Simulation summary

r2SCAN+rVV10 run on Ba3NI3 (C2/m, No. 12) finished: Ba 5p PDOS per atom integrated over occupied states = 6.0, mean energy of the filled barium 5p states measured from the valence band edge = -12.62 eV, N 2p PDOS per atom integrated over occupied states = 4.7, mean energy of the filled nitrogen 2p states measured from the valence band edge = -0.24 eV, I 5p PDOS per atom integrated over occupied states = 5.7, mean energy of the filled iodine 5p states measured from the valence band edge = -3.02 eV
r2SCAN run on LaSc5Ru4 (P4/mmm, No. 123) finished: ε′(633 nm) = 1.5, imaginary relative permittivity (2nk) at 633 nm = 14
r2SCAN run on Ca3PdSn3Ge2 (P-62m, No. 189) finished: Fermi-level density of states = 0.35 per eV per atom
r2SCAN+rVV10 run on hexagonal LaBr3 (P63/m) finished: calculated direct band gap deformation potential ∂Eg,dir/∂ln V = -1.45 eV, B = 31.8 GPa
r2SCAN run on YRh2GaSi (P4/nmm) finished: shear modulus G = 44.1 GPa, modulus of elasticity = 121 GPa, Poisson's ratio = 0.37, D_calc = 7.70 g/cm3, B = 156 GPa, elastic anisotropy (universal index) = 0.63
r2SCAN run on Tl2HgBr2Cl2 (C2/m, No. 12) finished: band gap Eg neglecting spin-orbit coupling (r2SCAN) = 1.99 eV
r2SCAN+rVV10 run on Ag2BeCl4 (I-42m, No. 121) finished: energy separation between the two highest valence bands = 0.14 eV
r2SCAN run on Sr3Cu4Ga4 (I-43m, No. 217) finished: ε′(633 nm) = -2.5, imaginary relative permittivity (2nk) at 633 nm = 20
r2SCAN run on Mg2In7 (P-31m, No. 162) finished: absorptive part of the interband relative permittivity at 3 eV = 4.7, absorptive part of the interband relative permittivity at 5 eV = 0.95
r2SCAN run on ordered YSn0.5Si0.5 (P2_1/m, No. 11) finished: absorptive part of the interband relative permittivity at 0.5 eV = 13, absorptive part of the interband relative permittivity at 0.75 eV = 25, absorptive part of the interband relative permittivity at 1 eV = 24, absorptive part of the interband relative permittivity at 1.25 eV = 14, absorptive part of the interband relative permittivity at 1.5 eV = 13, absorptive part of the interband relative permittivity at 2 eV = 13
r2SCAN run on YbB6 (Pm-3m) finished: ε′(633 nm) = 6.0, imaginary relative permittivity (2nk) at 633 nm = 2.7
r2SCAN run on alpha-KErW finished: hole effective mass at 11 degrees from the direction perpendicular to the ab plane = 3.4 m_e, hole effective mass mh* at 11° from [100] = 4.4 m_e, hole eff. mass (b direction) = 24 m_e
r2SCAN+rVV10 shifted to the HSE06 gap run on C10H9N3O2S2 (P-1) finished: calculated absorption onset relative to the band gap = 0.09 eV, direct absorption onset at α = 10 μm⁻¹ = 2.46 eV, direct contribution to the absorption coefficient at 589 nm = 0.00 per μm, theoretical maximum power conversion efficiency of a 0.5 μm thick solar cell from direct absorption = 14.6 %
r2SCAN+rVV10 shifted to the HSE06 gap run on C15H8OCl4 (P1) finished: static refractive index n(0) = 1.94, high-frequency dielectric constant = 3.78, RI at 589 nm = 2.08, optical anisotropy Δn in the long-wavelength limit = 0.584, 589 nm birefringence = 0.810, direct absorption onset at α = 1 μm⁻¹ = 3.09 eV
r2SCAN+rVV10 run on LaAcTh2Sb4 (P2/m, No. 10) finished: normalized first moment of the occupied Sb 5p projected density of states about EF = -2.67 eV
r2SCAN+U run on FeAuO3 (C2/m, No. 12) finished: E_f = -0.86 eV atom⁻¹
r2SCAN run on Sr2Au3Ga4Sn (P-4m2, No. 115) finished: absorptive part of the interband relative permittivity at 0.5 eV = 69, absorptive part of the interband relative permittivity at 0.75 eV = 52, absorptive part of the interband relative permittivity at 1 eV = 31, absorptive part of the interband relative permittivity at 1.25 eV = 23, absorptive part of the interband relative permittivity at 1.5 eV = 21, absorptive part of the interband relative permittivity at 2 eV = 19
r2SCAN run on Ca2N (calcium subnitride) (Fd-3m, No. 227) finished: atomic volume = 23.0 Å³/atom; vs experiment: Ca2N (R-3m): volume = 24.02 Å³/atom (298 K, diffraction)
r2SCAN run on TiVP2 (P-3m1, No. 164) finished: E_f = -1.07 eV atom⁻¹
r2SCAN+rVV10 shifted to the HSE06 gap run on Ba3V2Se3S4 (P6_3, No. 173) finished: static refractive index n(0) = 2.58, high-frequency dielectric constant = 6.65, RI at 589 nm = 2.43, optical anisotropy Δn in the long-wavelength limit = 0.348, 589 nm birefringence = 1.508, direct absorption onset at α = 1 μm⁻¹ = 1.75 eV
r2SCAN run on ScZrZn2 (P4/mmm, No. 123) finished: mean Sc Bader volume = 12.0 Å3, mean Zr Bader volume = 17.4 Å3, mean Zn Bader volume = 22.1 Å3
r2SCAN run on LaY2In6 (P6/mmm, No. 191) finished: In 5s PDOS per atom integrated over occupied states = 1.0, normalized first moment of the occupied In 5s projected density of states about EF = -6.18 eV, In 5p PDOS per atom integrated over occupied states = 2.1, normalized first moment of the occupied In 5p projected density of states about EF = -2.83 eV
r2SCAN+rVV10 run on Y3NTe3 (P2_1/c, No. 14) finished: mean Y Bader volume = 15.9 Å3, mean N Bader volume = 17.3 Å3, mean Te Bader volume = 43.9 Å3
r2SCAN run on Ca2MgPt4Sb3 (P-4m2, No. 115) finished: CIELAB lightness L* = 74, CIELAB a* = -3, CIELAB b* (+ yellow, − blue) = 10, chroma (C*ab) = 11
r2SCAN+U run on MgCrAs2O7 (P2_1/c, No. 14) finished: atomic volume = 12.3 Å³/atom
r2SCAN+rVV10 shifted to the HSE06 gap run on CaAl2Si2-type BaMg2As2 (P-3m1) finished: refractive index perpendicular to the c axis at 589 nm = 3.38, refractive index n in the crystallographic c direction at λ = 589 nm = 3.47
r2SCAN run on Sc4InGeC2 (P-6m2, No. 187) finished: absorptive part of the interband relative permittivity at 3 eV = 8.5, absorptive part of the interband relative permittivity at 5 eV = 7.6
r2SCAN+rVV10 run on Li2TlBr3 (P-4m2) finished: ab-plane effective electron mass = 0.34 m_e, electron effective mass along c = 0.68 m_e
r2SCAN+rVV10 run on Rb2Li2PaS4 (C2/m, No. 12) finished: magnetization M = 0.00 μ_B/atom
r2SCAN+rVV10 run on Ca3Y3MgTe8 (R-3m) finished: visible light transmittance of a 10 nm film = 81 %, width of the hyperbolic region = 0.00 eV, average interband dielectric loss factor ε″ over the 800–2500 nm band = 0.36
r2SCAN run on CaMgVO4F (C2/c) finished: effective mass of holes normal to the (100) plane = 2.6 m_e, hole eff. mass (b direction) = 8.3 m_e, hole effective mass along c = 11 m_e
r2SCAN+rVV10 run on CmBr4 (P-1) finished: atomic volume = 32.7 Å³/atom